First-principles data

Neutral interstitial silver (Ag_i) in orthorhombic InAg3 (Cmmm, orthorhombic) (under +0.5% of biaxial strain in the (110) plane, 32-atom cell) was studied in DFT-PBEsol, where its maximum atomic displacement in the host lattice equals 1.227 angstrom.
fcc scandium was studied in DFT-PBE, where its cell volume per atom equals 24.7 Å^3/atom. Experimentally, it has a volume of 23.41 Å³/atom (diffraction).